Formula; Space group; Case; Method; Volume [Å3/atom]; observed
tetragonal intermetallic Ti3RuPd4; #123; -; HSEsol; 14.5; -
orthorhombic Al2Ga2N3As; #35; -; MACE-MPA-0 (machine-learned potential); 13.6; -
Ag2ZnSiO4; Pc; -0.5% uniaxial strain along [001]; HSE12; 13.1; unstrained Ag2ZnSiO4 (Pc): volume 12.98 Å³/atom (diffraction)
Zr2InN; R3m; -; MACE-MPA-0 (machine-learned potential); 17.5; -
MgAu6In; P-6m2; -; PET-OMAD-S (machine-learned potential); 17.3; -
hexagonal LaAgAs (lanthanum silver arsenide); #187; -; LDA; 22.5; -
triclinic intermetallic Pd2In; #2; -; HSE; 16.5; -
tetragonal intermetallic FeCo2Sn4; #139; -; GGA-PBEsol; 16.9; -